monoclinic zinc cadmium oxide ZnCdO$_2$ (Cm, #8), -1% biaxial strain in the (010) plane; PET-OMAD-S (machine-learned potential); volume 13.7 Å³/atom
orthorhombic GeSc$_2$TeS$_3$ (Imm2, #44), +3.6% biaxial strain in the (001) plane; LDA; volume 22.5 Å³/atom
rhombohedral aluminum gallium tungsten oxide Al$_3$Ga$_3$WO$_{12}$ (R3, #146), at 9 GPa; LDA; volume 9.0 Å³/atom
cubic vanadium nickel silicide VNiSi (F$\bar{4}$3m, #216); MACE-MPA-0 (machine-learned potential); volume 13.7 Å³/atom
CuPt-ordered Ga2PAs (R3m); GFN1-xTB (tight binding); volume 23.2 Å³/atom
YLi2B2C (I4/mmm); AM05; volume 12.6 Å³/atom
LiCu3O8 (Amm2); PBEsol; volume 10.6 Å³/atom
hexagonal tantalum niobium nitride TaNb$_5$N$_6$ (P$\bar{6}$, #174); r2SCAN; volume 11.4 Å³/atom
antifluorite magnesium plumbide, -2% uniaxial strain along [110]; EAM (force field); volume 30.7 Å³/atom; vs observed: unstrained Mg2Pb (Fm-3m): volume = 26.38 Å³/atom (293 K, diffraction)
Mg5ZnO6 (C2/m), -2.4% biaxial strain in the (001) plane; PET-OMAD-S (machine-learned potential); volume 9.2 Å³/atom
trigonal hafnium molybdenum nitride HfMoN$_2$ (P3m1, #156), -2.4% biaxial strain in the (0001) plane; MACE-MPA-0 (machine-learned potential); volume 10.8 Å³/atom
tetragonal Cs$_2$IBr (P4/mmm, #123); r²SCAN+D4; volume 44.0 Å³/atom
monoclinic Si$_5$GeN$_8$ (Pm, #6), -0.75% biaxial strain in the (001) plane; GFN1-xTB (tight binding); volume 11.5 Å³/atom
monoclinic Cu$_2$PdSn intermetallic (P2$_1$/m, #11), +1% biaxial strain in the (001) plane; r2SCAN; volume 14.9 Å³/atom
rhombohedral B$_4$NPAs$_2$ (R3m, #160); PET-MAD-S 1.6 (machine-learned potential); volume 11.3 Å³/atom
rhombohedral indium chromium oxide InCrO$_3$ (R3c, #161), -2% biaxial strain in the (10-10) plane; PBE; volume 11.0 Å³/atom